| compound | space group | system | theory | average volume per atom [A^3/atom] | lab value |
|---|---|---|---|---|---|
| Ga<sub>2</sub>LuAlO<sub>6</sub> | R3 | -2% uniaxial strain parallel to [0001] | SevenNet-l3i5 (machine-learned potential) | 10.3 | - |
| Ti<sub>6</sub>CN<sub>5</sub> | C2/m | - | DFT-PBE | 9.7 | - |
| Sc2AlN3 | P-3m1 | +2% uniaxial strain along [11-20] | DFT-PBEsol | 10.4 | - |
| Cu2GaAlO4 | P-3m1 | -1% uniaxial strain along [11-20] | DFT-PBEsol | 10.4 | - |
| CuInI<sub>4</sub> | P-3m1 | biaxially strained by -1.2% in the (0001) plane | PBE+D3(BJ) | 31.2 | - |
| cubic LiCs2SbI6 | Fm-3m, no. 225 | pressure: 3 GPa | WC | 35.8 | - |
| molybdenum | Fm-3m | - | DFT-PBEsol | 15.5 | Mo (Im-3m): volume = 15.59 Å³/atom (diffraction) |
| TiHfCN | Cm | +0.75% uniaxial strain along [010] | PET-OMAD-S (machine-learned potential) | 10.8 | - |
| SrBaZr<sub>2</sub>O<sub>6</sub> | P4/mmm | - | MACE-MPA-0+D3(BJ) (machine-learned potential) | 14.9 | - |
| MgAg<sub>2</sub> | Immm | -2.25% uniaxial strain parallel to [001] | PET-MAD-S 1.6 (machine-learned potential) | 17.7 | - |
| CdI2-type palladium ditelluride | - | biaxially strained by +3.6% in the (0001) plane | DFT-PBEsol | 24.5 | unstrained PdTe2 (P-3m1): volume = 23.90 Å³/atom (113 K, diffraction) |
| ω-Ta | P6/mmm | - | rVV10 | 19.1 | Ta (P-421m): volume = 18.41 Å³/atom (diffraction) |